First-principles data

## orthorhombic MgCd5Te6 [C222]
SevenNet-l3i5 (machine-learned potential) results
remark: without LO-TO splitting
highest phonon wavenumber at q = 0 (without LO–TO splitting): 228 cm-1

## hexagonal Fe3Pb [P6_3/mmc]
MACE-MPA-0 (machine-learned potential) results
remark: without LO-TO splitting
highest phonon wavenumber at q = 0 (without LO–TO splitting): 202 cm-1

## trigonal ordered Cd0.75Zn0.25S0.5Te0.5 [P3m1], at 4.5 GPa
PBEsol results
remark: without LO-TO splitting
highest phonon wavenumber at q = 0 (without LO–TO splitting): 332 cm-1

## trigonal Mg2HgSSe2 [P3m1]
N12 results
remark: without LO-TO splitting
highest phonon wavenumber at q = 0 (without LO–TO splitting): 330 cm-1

## ScCuSi [P63/mmc], -1.6% biaxial strain in the (0001) plane
r²SCAN results
remark: without LO-TO splitting
highest phonon wavenumber at q = 0 (without LO–TO splitting): 385 cm-1

## tetragonal NaCaAsO4 [I-4]
SevenNet-l3i5 (machine-learned potential) results
remark: without LO-TO splitting
highest phonon wavenumber at q = 0 (without LO–TO splitting): 793 cm-1

## LuNaSSe [R-3m]
PBEsol results
remark: without LO-TO splitting
highest phonon wavenumber at q = 0 (without LO–TO splitting): 277 cm-1

## monoclinic HfTa2Nb2 [C2/m], on the lattice of TiTa2Nb2
PBEsol results
remark: without LO-TO splitting
highest phonon wavenumber at q = 0 (without LO–TO splitting): 172 cm-1

## zinc-blende Si0.5Ge0.5, +2.25% uniaxial strain along [110], other dimensions held
SevenNet-l3i5 (machine-learned potential) results
remark: without LO-TO splitting
highest phonon wavenumber at q = 0 (without LO–TO splitting): 332 cm-1
lab value: Si0.5Ge0.5 (diamond-type random alloy, Fd-3m): highest zone-centre phonon 490 cm⁻¹ (film, 300 K, Raman scattering)

## TeO2 [P212121]
PBEsol results
remark: without LO-TO splitting
highest phonon wavenumber at q = 0 (without LO–TO splitting): 776 cm-1
lab value: TeO2 (alpha-TeO2 tetragonal, P41212): highest zone-centre phonon 784 cm⁻¹ (single crystal, polarized Raman)

## EuOH [R-3m]
optPBE-vdW results
remark: without LO-TO splitting
highest phonon wavenumber at q = 0 (without LO–TO splitting): 907 cm-1

## rhombohedral NaCoF6 [R-3]
r²SCAN results
remark: without LO-TO splitting
highest phonon wavenumber at q = 0 (without LO–TO splitting): 881 cm-1

## tetragonal MgAgCu2 [P4/mmm]
PET-OMat-S (machine-learned potential) results
remark: without LO-TO splitting
highest phonon wavenumber at q = 0 (without LO–TO splitting): 275 cm-1

## rhombohedral Sn7S5Se2 [R-3m], on the lattice of Pb7S5Se2
PET-OMAD-S (machine-learned potential) results
remark: without LO-TO splitting
highest phonon wavenumber at q = 0 (without LO–TO splitting): 193 cm-1

## rhombohedral PtNi3 [R-3m], +1.5% shear strain between [1-100] and [0001]
MEAM (force field) results
remark: without LO-TO splitting
highest phonon wavenumber at q = 0 (without LO–TO splitting): 284 cm-1

## L12 TiCo3 [Pm-3m], +1.5% biaxial strain in the (001) plane
PBEsol results
remark: without LO-TO splitting
highest phonon wavenumber at q = 0 (without LO–TO splitting): 291 cm-1